First-principles data

- 2H-GaP: GGA-PBEsol atomic volume 20 Å³ per atom [lab value: GaP (F-43m): volume 20.24 Å³/atom (diffraction)]
- B2 MgY (Pm-3m): DFT-LDA atomic volume 25 Å³ per atom [lab value: volume 27.20 Å³/atom (diffraction)]
- In₂NP (R3m, rhombohedral): PET-OMAD-S (machine-learned potential) atomic volume 20 Å³ per atom
- zinc-blende CdTe: r2SCAN meta-GGA atomic volume 35 Å³ per atom [lab value: volume 34.01 Å³/atom (diffraction)]